Simulation summary

[vdW-DF-cx] GaZnNS in Pmc2_1, No. 26: mean atomic volume = 15.4 A^3/atom
[PET-OMat-S (machine-learned potential)] ZnCuAgY3Mg3 in P-6, No. 174, neutral Mg_Y defect, 27-atom supercell, referenced to the pure elements: energy of formation = 0.52 eV
[rVV10] PdTa2 in P4/nmm, No. 129: C33 = 250.3 GPa, C44 = 90.91 GPa, νH = 0.341, polycrystalline longitudinal sound velocity = 4.408 km s⁻¹, polycrystalline transverse sound velocity = 2.165 km s⁻¹, elastic Debye temperature θD = 278.7 K
[r²SCAN] Y2PtSi in Amm2, neutral Si vacancy, 24-atom cell: electronic density of states near the Fermi level (within about 0.4 eV) = 0.508 states/eV per atom
[GGA-PBEsol] SnFe3 in P6_3/mmc, No. 194: unit cell dimension a = 5.352 angstrom, unit cell dimension c = 4.254 angstrom [lab value: a = 5.462, c = 4.354 Å (powder X-ray diffraction)]
[DFT-LDA] K5F4Cl in R-3m, neutral K vacancy (site 2 of 3), 40-atom cell, from the pure elements (remark: doubtful: it includes the strain energy of another functional's geometry): energy of formation = 5.21 eV
[r²SCAN] Cs2As3 in Fmmm, No. 69: unit cell dimension a = 9.751 angstrom, unit-cell edge length b = 10.53 angstrom, unit cell dimension c = 15.80 angstrom
[HSE] In4AuNi(101) surface in P4/mmm, No. 123, slab thickness = 14.6 Å (remark: doubtful: it includes the strain energy of another functional's geometry): surface energy γ = 0.81 J/m²
[r²SCAN] Ti9NbZn2 in P4/mmm, neutral Ti vacancy (site 1 of 4), 24-atom cell, from the pure elements: energy of formation = 2.43 eV
[rVV10] ordered GaSe0.375S0.625 in P1, No. 1, neutral V_Ga defect (site 1 of 8), supercell of 32 atoms (remark: doubtful: the moment doesn't fit the electron count, so bands are partly filled on this k-mesh): M_tot per cell = 0.872 μ_B, largest on-site spin moment = 0.079 μ_B
[PBEsol+SOC] Pt12FeV3 in P4/mmm, No. 123: electronic density of states near the Fermi level (within about 0.4 eV) = 1.109 states/eV per atom, largest on-site spin moment = 3.216 μ_B, largest orbital moment magnitude on any atom = 0.087 μ_B
[GGA-PBEsol] Ta8Pt in Fmmm (remark: without LO-TO splitting): highest phonon wavenumber at q = 0 (without LO–TO splitting) = 172 cm⁻¹